* Rh2CuSi (Fm-3m), compare: mixture: PBEsol against the same mixture ΔE vs. competing-phase mixture (PBEsol) 1 meV atom⁻¹
* tetragonal Se2 Sn1 (I-42d): HSE06 magnetization M 0.00 μB per atom
* hexagonal As7 Na2 Ni12 (P-6): r2SCAN volumetric mass density 7.54 g/cm^3, formation energy with respect to competing phases 3 meV atom⁻¹, cohesive energy per atom 4.06 eV/atom, total DOS at the Fermi energy 0.55 per eV per atom
* tetragonal B1 O4 V1 (I4_1/amd): a learned potential, at 300 K with vibrations, on a structure that the potential relaxed and DFT didn't finite-temperature volume V at 300 K (MLIP, vibrations included) 7.94 Å3/atom
* tetragonal Mn1 O4 Pt1 (I4_1md), pH: 7: a Pourbaix diagram (r²SCAN+U, with tabulated energies of ions and oxides) thermodynamic driving force for aqueous decomposition at pH 7 and a potential of 1.23 V 0.02 eV/atom, mole fraction of constituent elements other than O and H leached or evolved as gas at 1.23 V, pH 7 0.0 %, volume of O-bearing solid corrosion products normalized to the volume of material consumed (pH 7, 1.23 V) 1.0
* monoclinic Bi1 Br3 La2 O3 (C2/m): r2SCAN formation energy per atom -2.62 eV/atom
* orthorhombic Li1 Na1 O1 (Pnma): r2SCAN formation energy per atom -1.63 eV/atom
* PtRh2O5 (C2/c): r2SCAN shear modulus 85 GPa, Young's modulus 226 GPa
* KCr3F9 (C2/c): r²SCAN+U volumetric mass density 3.59 g/cm^3, formation energy with respect to competing phases -3 meV atom⁻¹
* spinel ZnSc2Se4: HSE06 computed band gap 0.99 eV; vs expt.: band gap = 1.35 eV (powder, diffuse reflectance)
* U7Pb2B10 (P-3m1): PBE formation energy per atom -0.41 eV/atom
* monoclinic C1 Cs1 F1 O2 (Cm): PBE0 volume per atom 21.8 Å3/atom
* tetragonal B2 La1 Os2 (I4/mmm): r2SCAN formation energy per atom -0.43 eV/atom
* cubic C4 Ta1 V3 (Pm-3m): r2SCAN magnetization M 0.00 μB per atom
* cubic Al2 Cr1 Tc1 (Fm-3m): r2SCAN largest site-resolved magnetic moment 3.12 μ_B, saturation magnetic polarisation J_s 0.79 T, magnitude of the spin polarisation P at the Fermi energy 28 %, energy gain of the FM state over the most stable alternative spin configuration 99 meV per magnetic atom
* cubic Al1 F6 Tl3 (Fm-3m): r2SCAN formation energy per atom -2.71 eV/atom
* monoclinic Cd1 Cs1 Na1 O2 (C2/m): r2SCAN volumetric mass density 4.93 g/cm^3, cohesive energy per atom 2.99 eV/atom
* trigonal Li2 P2 Zr1 (P-3m1): r2SCAN volumetric mass density 3.25 g/cm^3, formation energy with respect to competing phases -26 meV atom⁻¹, cohesive energy per atom 4.21 eV/atom, total DOS at the Fermi energy 0.032 per eV per atom
* cubic perovskite TlMnCl3: r2SCAN volumetric mass density 4.85 g/cm^3, formation energy with respect to competing phases 8 meV atom⁻¹, cohesive energy per atom 3.31 eV/atom; vs expt.: TlMnCl3 (phase not stated): density = 4.74 g/cm³ (297 K, immersion in n-dodecane)
* tetragonal Al2 Ca1 Hg2 (I4/mmm): r2SCAN volume per atom 22.1 Å3/atom
* tetragonal Ba1 O2 Sr1 (P4/mmm): r²SCANh formation energy per atom -2.81 eV/atom
* trigonal Br8 Cd3 La2 O2 (P-3m1): r²SCAN+D4 magnetization M 0.00 μB per atom
* BaAg2GeSe4 (I222): r2SCAN magnetization M 0.00 μB per atom
* Sr2OsVO6 (C2/m): r²SCAN+U volume per atom 12.0 Å3/atom
* rhombohedral C1 Cl1 N1 (R3m): r²SCAN+D4 magnetization M 0.00 μB per atom
* monoclinic Au3 Cl6 Co1 (C2/m): r²SCAN+rVV10 formation energy per atom -0.54 eV/atom
* rhombohedral Cl3 Tl2 (R-3): r²SCAN+rVV10 magnetization M 0.00 μB per atom
* tetragonal Ba1 Co2 O5 Y1 (P4/mmm): r²SCAN+U magnetization M 0.00 μB per atom
* Cs2BiCl6 (I4/mmm): r²SCAN+rVV10 volumetric mass density 4.06 g/cm^3, formation energy with respect to competing phases 9 meV atom⁻¹, cohesive energy per atom 3.02 eV/atom, total DOS at the Fermi energy 0.22 per eV per atom
* Th2AsON (Pmmn): r2SCAN volume per atom 19.7 Å3/atom
* trigonal Al2 Ir3 Mn1 (P-3m1): r2SCAN volumetric mass density 13.94 g/cm^3, cohesive energy per atom 6.16 eV/atom, total DOS at the Fermi energy 0.171 per eV per atom
* tetragonal H5 K3 Mg1 (I4/mcm): DD-RSH-CAM computed DD-RSH-CAM minimum direct gap minus fundamental gap 0.05 eV